| formula | space group | system | functional | remark | result | experiment |
|---|---|---|---|---|---|---|
| Ga4P2BiSb | P-4m2 | - | PET-OMAD-S (machine-learned potential) | without LO-TO splitting | ω_max(Γ) 323 cm^-1 | - |
| tetragonal ScTiIrGa | P4mm | - | MACE-MPA-0 (machine-learned potential) | - | lowest ω_opt(Γ) (< 0 if imaginary) 80.23 cm^-1 | - |
| trigonal Sc2AlN3 | P-3m1 | -0.5% biaxial strain in the (0001) plane | PBEsol | - | volume per atom 10.1 Å3/atom | - |
| tetragonal MgAuZn2 | I4/mmm | - | r²SCAN | - | density 9.329 g/cc; mean NN distance 2.792 Å; a-axis length 4.021 Å; lattice parameter c 7.751 Å; mean Au-site bond distance (CN = 12) 2.809 Å | - |
| tetragonal WRu3AlGa | I4/mmm | - | PBEsol | - | density of states within about 0.4 eV of the Fermi energy 0.558 states/eV per atom; highest zone-center phonon frequency of the computed cell 326.1 cm^-1 | - |
| monoclinic Cs3RbCu2P2 | Pm | -3.6% biaxial strain in the (100) plane, other dimensions held | PBEsol | without LO-TO splitting | ω_max(Γ) 362 cm^-1 | - |
| rhombohedral PbCdSSe | R3m | - | HSE06 | - | computed smallest direct gap 1.504 eV | - |
| rhombohedral Ba2LaNbO6 | R-3 | +0.8% biaxial strain in the (0001) plane | HISS+SOC | - | computed smallest direct gap 5.422 eV | - |
| rhombohedral GdGa3O6 | R3 | +2.4% uniaxial strain along [0001], other dimensions held | PBEsol | - | magnetic moment 0.70 μ_B/atom | - |
| cubic SrCaAl4O8 | F-43m | - | MACE-MPA-0 (machine-learned potential) | - | ΔHf -2.98 eV per atom | - |
| cubic Zr6CdGa | Pm-3 | - | SevenNet-l3i5 (machine-learned potential) | without LO-TO splitting | ω_max(Γ) 198 cm^-1 | - |
| PbTe | P63/mmc | +0.8% uniaxial strain along [11-20] | PBEsol | without LO-TO splitting | ω_max(Γ) 107 cm^-1 | unstrained PbTe (rocksalt, Fm-3m): highest zone-centre phonon = 25.81 cm⁻¹ (single crystal, 100 K, inelastic neutron scattering) |
| orthorhombic Hf2CdN | Cmcm | - | optB88-vdW | - | volume per atom 16.6 Å3/atom | - |
| tetragonal NbNi2Si2 | I4/mmm | on the lattice of ZrNi2Si2 | HSE06 | - | computed energy band gap 0.00 eV | - |
| NaIrS2 | R-3m | - | PBEsol | - | volume per atom 17.5 Å3/atom | - |
| Ge4As7N | R3 | - | r²SCAN | - | lowest ω_opt(Γ) (< 0 if imaginary) 21.77 cm^-1 | - |
| tetragonal Y4Ru3Pd | P4/mmm | - | PET-OMat-S (machine-learned potential) | - | c44 32.47 GPa; Poisson's ratio (Voigt–Reuss–Hill average) 0.333; longitudinal sound speed in the polycrystalline material 4.461 km s⁻¹; transverse wave speed cT in a polycrystalline solid 2.232 km s⁻¹; Debye temperature derived from elastic moduli 274.0 K | - |
| orthorhombic Ca2Cd2SiGe | Imma | - | r²SCAN+D3(BJ)-ATM | doubtful | density of states within about 0.4 eV of the Fermi energy 0.182 states/eV per atom | - |
| cubic Sr2YFeO6 | Fm-3m | - | r²SCAN | not the ground state | maximum spin magnetic moment on a single atom 2.492 μB | - |
| monoclinic HZO (HfZrO4) | P21/m | on the lattice of HfTiO4 | HSE06 | - | computed energy band gap 6.33 eV | - |
| YNi3Mn2 | P6/mmm | - | PBEsol | - | lowest ω_opt(Γ) (< 0 if imaginary) 65.23 cm^-1 | - |
| rhombohedral CuAgSn | R-3m | - | PBEsol | - | c33 125.5 GPa; c44 14.68 GPa; orientationally averaged unscreened plasma frequency 6.473 eV; free-carrier plasma energy in the ab plane 7.199 eV; intraband plasma energy for polarisation parallel to the c axis 4.697 eV; direction-averaged ρλ 12.42 10⁻¹⁶ Ω m² | - |
| rhombohedral Hf2InN | R-3m | - | MACE-MPA-0 (machine-learned potential) | - | c44 58.35 GPa; Poisson's ratio (Voigt–Reuss–Hill average) 0.299; longitudinal sound speed in the polycrystalline material 4.328 km s⁻¹; transverse wave speed cT in a polycrystalline solid 2.316 km s⁻¹; Debye temperature derived from elastic moduli 300.9 K | - |
| orthorhombic magnesium titanate (MgTiO3) | Cmc21 | - | HSE12 | - | computed smallest direct gap 4.634 eV | MgTiO3 (R-3): band gap = 3.7 eV (298 K) |
| tetragonal CuAuMnGeSe4 | I-4 | - | HSE06 | doubtful: the cell and its end members may not have kept one structure | mixing energy relative to Cu2MnGeSe4 and Au2MnGeSe4 in the I-42m structure -0.800 meV per atom | - |
| TiTaInC | P-6m2 | - | PBEsol | - | volume per atom 14.9 Å3/atom | - |
| rhombohedral MgSnTe2 | R-3m | at 2 GPa | HSE12s | - | density of states within about 0.2 eV of the Fermi energy 0.018 states/eV per atom | - |
| triclinic Lu4Se5S | P-1 | on the lattice of Y4Se5S | HSE06 | - | computed energy band gap 2.17 eV | - |
| MgScCu4 | F-43m | +1% uniaxial strain along [111] | LAK | - | density of states within about 0.2 eV of the Fermi energy 0.482 states/eV per atom | - |
| monoclinic Mg2Zn3HgO6 | C2 | - | BEEF-vdW | doubtful: the cell and its end members may not have kept one structure | mixing energy relative to Mg5HgO6 and Zn5HgO6 in the C2/m structure -2.998 meV per atom | - |
| HfTiNbSe6 | R3 | - | r²SCAN+D3(BJ) | - | ΔHf -1.24 eV per atom | - |
| cubic LiZrIrSi | F-43m | - | WC | - | ΔHf -0.84 eV per atom | - |